DFT results

According to PBEsol, CdBiAsO5 (P-1) (+3% biaxial strain in the (001) plane) has a cell volume per atom of 15.1 Å3/atom. According to Tersoff (force field), C3Si (Pmma, No. 51) (+4.5% biaxial strain parallel to (001)) (remark: doubtful: it relaxed to a cell whose proportions differ from the given one's by over 8%) has a cell volume per atom of 9.3 Å3/atom. According to HSE06, YbH4As2 (I41/amd, No. 141) has a cell volume per atom of 17.9 Å3/atom. According to r2SCAN+rVV10, YFe2NiGa4 (R-3m) has a cell volume per atom of 15.6 Å3/atom. At the r²SCAN level, In2Al2P3Sb (R3m) (-3% biaxial strain in the (11-20) plane) shows a cell volume per atom of 24.1 Å3/atom. At the PBEsol level, Ta3Ni4 (I4/mmm, No. 139) (-1.6% biaxial strain parallel to (110)) shows a cell volume per atom of 13.2 Å3/atom. According to PBEsol, ScPt2Cd (P4/mmm, No. 123) (pressurized to 5 GPa) has a cell volume per atom of 16.5 Å3/atom. According to HSE06, KNiCl3 (Pm-3m) (remark: not the ground state; doubtful) has a cell volume per atom of 21.2 Å3/atom. Experiment gives KNiCl3 (P63cm) a volume of 23.80 Å³/atom (diffraction).